Simulation summary

Pt in Fm-3m by PET-OMAD-S (machine-learned potential) → volume 15 Å³ per atom; vs experiment: volume = 15.08 Å³/atom (diffraction)
SbSe2Te2V, 2D form by GGA-PBE → magnetic moment per atom 0.2 μB/atom
HfSeTe in P3m1, trigonal, 2D form, 1-layer slab by PBE+D3(BJ) → energy of cleavage 0.5 J/m^2
Al2PAs in R3m, (11-20) surface, 3.9 Å film by DFT-LDA (remark: doubtful: it includes the strain energy of another functional's geometry) → surface formation energy 0.8 J/m^2
YNi2Si2 (yttrium nickel silicide) in I4/mmm, tetragonal, (100) face, film 3.9 angstroms in thickness by r²SCAN → work function 4.3 eV
GaAlAs2 (gallium aluminum arsenide) in R3m, rhombohedral by vdW-DF-cx → theoretical largest eigenvalue gap in the neighborhood of the Fermi level 0.768 eV, theoretical E_LUMO − E_HOMO 0.768 eV
AsBr2Pb2Rb in P-6m2, hexagonal, (11-20) face, film 6.4 angstroms in thickness by HSEsol → theoretical lowest direct band-gap energy E_dir 1.100 eV
Ge3N8Si3 in P-6, hexagonal, C_N center (next to 3 Ge), on 1 of 16 sublattice sites by GGA-PBE → net μ_spin per cell 1 μB, maximum site-projected spin moment 0.546 μB
CHfOSr in R3m, rhombohedral, P_O center, on 1 of 7 sublattice sites by MACE-MPA-0 (machine-learned potential) → ΔE_sub 4.8 eV
BN in Fmm2, sheet, 4 layers by rev-vdW-DF2 → me* 0.42 m0
alpha-cristobalite silica in P4_32_12, tetragonal, (001) face, film 12.0 angstroms in thickness by DFT-LDA → surface formation energy 2.3 J/m^2; vs experiment: SiO2 (amorphous): mean surface energy = 0.259 J/m² (296 K, heat of solution)
intermetallic KPb3 in Pm-3m, cubic by GGA-PBEsol (remark: doubtful: the cell and its end members may not have kept one structure) → ΔE_mix vs. Fm-3m K and Fm-3m Pb -91.11 meV per atom
Br7Cl2Cs3P2 in Cm, monoclinic by SevenNet-0 (machine-learned potential) → K0 8 GPa
As2In6P3Sb in P31m, trigonal, (10-10) face, film 6.5 angstroms in thickness by r2SCAN+D3(BJ) → CBM depth below vacuum 4.2 eV
CMoNNb in P6_3mc, hexagonal, P_C center, on 1 of 8 sublattice sites by GGA-PBEsol (remark: doubtful: it includes the strain energy of another functional's geometry) → ΔE_sub 0.6 eV
WAu in Pm-3m by TPSS → volume 17 Å³ per atom
RhIrO4 (rhodium iridium oxide) in Cmmm, orthorhombic, Ir_Rh^{0} center, 24 atoms/cell by GGA-PBE → DOS within ~0.4 eV of EF 0.511 states/eV per atom
BST50 (BaSrTi2O6) in I4mm, tetragonal by PET-OMat-S (machine-learned potential) → volume 13 Å³ per atom
intermetallic Ru2FePb in Fm-3m, cubic by PET-OMat-S (machine-learned potential) → E_form 0.4 eV per atom
Na4Li2MnCl8 (sodium lithium manganese chloride) in I4/mmm, tetragonal, Na_Li^{0} center, 30-atom supercell, elemental reference states by SevenNet-0 (machine-learned potential) → formation energy -0.2 eV
SC16 GaAs in Pa-3, Sn substituting for As, 1 in 16 by DFT-LDA → theoretical E_LUMO − E_HOMO 0.000 eV
Mo2SSe2Te in P3m1, Br substituting for Se (site 1 of 2), 1 in 8 by PBE+D3(BJ) (remark: doubtful) → net μ_spin per cell 0.102 μB, maximum site-projected spin moment 0.028 μB
ZnIn2S4 in I-4 by r2SCAN0 → theoretical largest eigenvalue gap in the neighborhood of the Fermi level 3.644 eV, theoretical E_LUMO − E_HOMO 3.644 eV; vs experiment: ZnIn2S4 (hexagonal, P63mc): optical gap = 2.44 eV (powder, hydrothermal flower-like particles about 1 um across, approximate value, UV-vis diffuse reflectance)
intermetallic Pt3Hg in Pm-3m, cubic, (111) face, film 4.6 angstroms in thickness by WC → DOS within ~0.2 eV of EF 1.330 states/eV per atom
La2GaAlO6 (lanthanum gallium aluminum oxide) in I4/m, tetragonal by GGA-PBEsol → length of lattice vector a 5.388 Å, cell length c 7.722 Å
Cu2O in Pn-3m by MS2 (remark: doubtful: it includes the strain energy of another functional's geometry) → E_form -0.3 eV per atom; vs experiment: formation enthalpy = -0.5825 eV/atom (cubic)
villiaumite (sodium fluoride), (001) face, film 4.7 angstroms in thickness by rSCAN → ionization energy 7.3 eV
aluminum nitride (AlN), film, in (110) orientation,, about 11 Å thick, with boron in place of the outermost aluminum by GGA-PBEsol → CBM depth below vacuum 5.3 eV
Fe3Co2Ni in P-3m1 by SevenNet-l3i5 (machine-learned potential) → lowest optical phonon frequency at Γ (imaginary shown as negative) -102.9 cm^-1
InGaAl2P4 in Cm, (010) surface, 3.9 Å film by GGA-PBEsol → surface formation energy 0.7 J/m^2
HfZr3O8 (hafnium zirconium oxide) in I-42m, tetragonal, Ta_Zr center (site 1 of 2), on 1 of 12 sublattice sites by RPBE → net μ_spin per cell 0.949 μB, maximum site-projected spin moment 0.631 μB
AlIn3P3Sb in Pmm2, orthorhombic by MACE-MPA-0 (machine-learned potential) → E_form -0.2 eV per atom